Computed values

With r²SCAN, we obtain for CdMgSb4Zn2 (P2_1) an E_f of -0.15 eV atom⁻¹.

Calculations on Ge2InNi3 (P6/mmm) with r²SCAN yield an E_f of -0.27 eV atom⁻¹.

With r²SCAN, we obtain for Ag2AuSb (I4/mmm) an E_f of 0.05 eV atom⁻¹.

With r²SCAN, we obtain for Cl4MgPd (P-1) an E_f of -1.38 eV atom⁻¹.

Calculations on HfSbTe (P4/nmm) with r²SCAN yield an E_f of -0.52 eV atom⁻¹.

With GGA-PBEsol, we obtain for C4Li4Sb (P2_1/m) an E_f of -0.26 eV atom⁻¹.

Calculations on LiCa2AlSi2 (P21/m) with r²SCAN yield an E_f of -0.50 eV atom⁻¹.

With r²SCAN+rVV10, we obtain for InPd (P2_13) an E_f of -0.59 eV atom⁻¹. When InPd (Pm-3m) is measured, the formation enthalpy is -122.8 kJ/mol (powder, 320 K, liquid-tin solution calorimetry).

With r²SCAN+U, we obtain for Cu6O22SiSnTa6 (R-3) an E_f of -2.39 eV atom⁻¹.

With r²SCAN+rVV10, we obtain for Ge2P2Sr3 (P2_1/m) an E_f of -0.88 eV atom⁻¹.

With r²SCAN+rVV10, we obtain for boron phosphide (P6_3/mmc) an E_f of -0.05 eV atom⁻¹. Measurements on BP (cubic, F-43m) find a formation enthalpy of -29 kcal/mol, or -0.629 eV/atom (295 K, from violet phosphorus).

With r²SCAN, we obtain for LiGeAsO5 (C2/m) an E_f of -1.64 eV atom⁻¹.

Calculations on AlS3Si (P-31m) with r²SCAN+rVV10 yield an E_f of -0.92 eV atom⁻¹.

With r²SCAN+rVV10, we obtain for HgKSb (P6_3/mmc) an E_f of -0.45 eV atom⁻¹.

With r²SCAN, we obtain for Al4Ca3Mg2P2Si4 (C2/m) an E_f of -0.61 eV atom⁻¹.

Calculations on ZrNb3O6 (R-3) with r²SCAN yield an E_f of -2.89 eV atom⁻¹.